{"formula": "rhombohedral HgAsP", "sg": "R3m, No. 160", "xc": "DFT (r2SCAN)", "volume [Å3/atom]": 26.1}
{"formula": "orthorhombic Cu2CdHfSe2Te2", "sg": "Fmm2, No. 42", "case": "ε_biax = +0.5% in the (001) plane", "xc": "DFT (r2SCAN)", "remark": "doubtful", "static dielectric constant κ": 12.0}
{"formula": "Heusler MnCo2Sb", "sg": "Fm-3m", "xc": "HSEsol", "volume [Å3/atom]": 13.0}
{"formula": "Ba2Ag6SnPb", "sg": "Amm2", "xc": "HSEsol", "calculated bandgap energy [eV]": 0.00}
{"formula": "tetragonal SrFeCoSi2", "sg": "I-4m2, No. 119", "case": "ε_biax = +1.5% in the (001) plane", "xc": "DFT (PBEsol)", "frequency of the lowest Γ-point optical mode (negative values denote imaginary frequencies) [1/cm]": 154.8}
{"formula": "Li2TlAlSe4", "sg": "I-4", "xc": "PET-OMAD-S (machine-learned potential)", "bulk modulus B0 [GPa]": 34}
{"formula": "tetragonal KNaS", "sg": "P4/nmm, No. 129", "xc": "mBEEF", "remark": "doubtful", "hole eff. mass (directional harmonic avg.) [m₀]": 3.114}
{"formula": "tetragonal CaFe2Al3", "sg": "P4/mmm, No. 123", "xc": "r²SCAN+SOC", "net magnetic moment μ [Bohr magnetons per atom]": 0.76}
{"formula": "tetragonal MgTiZn", "sg": "P4/nmm, No. 129", "case": "in the MgHfZn lattice", "xc": "DFT (r2SCAN)", "ρλ along the c-axis [10⁻¹⁶ Ω m²]": 31.80}
{"formula": "hexagonal V3SnC2", "sg": "P6_3/mmc, No. 194", "xc": "PET-MAD-S 1.6 (machine-learned potential)", "frequency of the lowest Γ-point optical mode (negative values denote imaginary frequencies) [1/cm]": 64.66}
{"formula": "monoclinic Ge2BiSbSe5", "sg": "Cm, No. 8", "case": "uniaxially strained by +0.5% along [100]", "xc": "DFT (PBEsol)", "remark": "without LO-TO splitting", "top zone-centre optical mode [1/cm]": 185}
{"formula": "trigonal Ta4NbTiC3", "sg": "P3m1, No. 156", "xc": "HISS", "volume [Å3/atom]": 13.5}
{"formula": "hexagonal SrIrAs", "sg": "P6_3/mmc, No. 194", "xc": "DFT (LDA)", "frequency of the lowest Γ-point optical mode (negative values denote imaginary frequencies) [1/cm]": 54.55}
{"formula": "monoclinic Ag2HgSiSTe3", "sg": "Cm, No. 8", "xc": "DFT (PBEsol)", "calculated smallest direct gap [eV]": 0.320}
{"formula": "Pt7Ni2", "sg": "P-31m", "case": "at 2.5 GPa", "xc": "DFT (r2SCAN)", "unit cell dimension a [angstrom]": 4.750, "c-axis lattice parameter [angstrom]": 6.638, "density [g/cm³]": 18.99, "mean NN distance [angstrom]": 2.654, "distance from platinum to the closest atom in its first coordination shell [angstrom]": 2.652, "maximum distance from Pt to its first-shell neighbors [angstrom]": 2.860}
{"formula": "Ga2AlBP4", "sg": "Amm2", "xc": "DFT (PBEsol)", "remark": "without LO-TO splitting", "top zone-centre optical mode [1/cm]": 616}
{"formula": "C15 HfV2", "sg": "Fd-3m", "xc": "hybrid DFT (HSE06)", "formation energy per atom [eV atom⁻¹]": 0.11}
{"formula": "tetragonal YOsGe3", "sg": "I4mm, No. 107", "xc": "PET-MAD-S 1.6 (machine-learned potential)", "remark": "without LO-TO splitting", "top zone-centre optical mode [1/cm]": 289}
{"formula": "Lu2TeS", "sg": "R-3m", "xc": "DFT (r2SCAN)", "remark": "doubtful", "intraband plasma energy for polarisation parallel to the c axis [eV]": 1.260, "ρλ along the c-axis [10⁻¹⁶ Ω m²]": 125.4}
{"formula": "wurtzite-derived Mg2PN3", "case": "uniaxially strained by +1% along [001]", "xc": "SCAN+rVV10", "calculated smallest direct gap [eV]": 5.026}
{"formula": "tetragonal Sr2Cu", "sg": "I4/mcm, No. 140", "xc": "hybrid DFT (HSE06)", "near-Fermi-level density of states (DOS, window half-width ≈ 0.2 eV) [states/eV per atom]": 0.699}
{"formula": "HfSnS4", "sg": "Cmmm", "xc": "DFT (PBEsol)", "volume [Å3/atom]": 22.5}
{"formula": "tetragonal Hf2Zr2VMoNi2", "sg": "I4mm, No. 107", "xc": "r²SCAN+rVV10", "remark": "doubtful: it includes the strain energy of another functional's geometry", "formation energy per atom [eV atom⁻¹]": -0.22}
{"formula": "wurtzite MgTe", "case": "ε_biax = +1.5% in the (0001) plane", "xc": "DFT (r2SCAN)", "unit cell dimension a [angstrom]": 4.641, "c-axis lattice parameter [angstrom]": 7.360, "density [g/cm³]": 3.674, "mean NN distance [angstrom]": 2.807, "distance from tellurium to the closest atom in its first coordination shell [angstrom]": 2.807, "maximum distance from Te to its first-shell neighbors [angstrom]": 2.818, "observed": "unstrained MgTe (wurtzite, P63mc): a = 4.54, c = 7.39 Å (298 K), density 3.86 g/cm³ (calculated (X-ray) density)"}
{"formula": "trigonal LuNi2P2", "sg": "P-3m1, No. 164", "xc": "PBEsol+DMFT", "calculated bandgap energy [eV]": 0.00}
{"formula": "RbNaZn2Bi2", "sg": "P-3m1", "xc": "DFT (PBEsol)", "formation energy per atom [eV atom⁻¹]": -0.21}
{"formula": "cubic V3TaN", "sg": "Pm-3m, No. 221", "xc": "hybrid DFT (HSE06)", "remark": "without LO-TO splitting", "top zone-centre optical mode [1/cm]": 646}
{"formula": "tetragonal ordered BeSe0.25Te0.75", "sg": "P-4m2, No. 115", "case": "at 6 GPa", "xc": "M06", "calculated bandgap energy [eV]": 3.33}
{"formula": "orthorhombic ordered Sn0.6Si0.4", "sg": "Imm2, No. 44", "case": "uniaxially strained by -1% along [010]", "xc": "DFT (PBEsol)", "volume [Å3/atom]": 28.2}
{"formula": "monoclinic CaYAu2Zn2", "sg": "C2/m, No. 12", "xc": "DFT (PBEsol)", "volume [Å3/atom]": 20.8}
{"formula": "1:2 ordered perovskite Ba3MgTa2O9", "xc": "GAM", "volume [Å3/atom]": 14.2, "observed": "volume 13.65 Å³/atom (diffraction)"}
{"formula": "CsHgBiF6", "sg": "P312", "xc": "AM05", "volume [Å3/atom]": 23.9}